1. corundum-type Mg4Ta2O9 (space group P-3c1), on the r2SCAN structure: r2SCAN with independent particles and HSE06's gap, at long wavelengths refractive index 1.89, birefringence Δn 0.0566
2. CeRhAs (space group Pnma): SCAN atomic volume 19.8 Å3/atom; vs measured: volume = 19.92 Å³/atom (diffraction)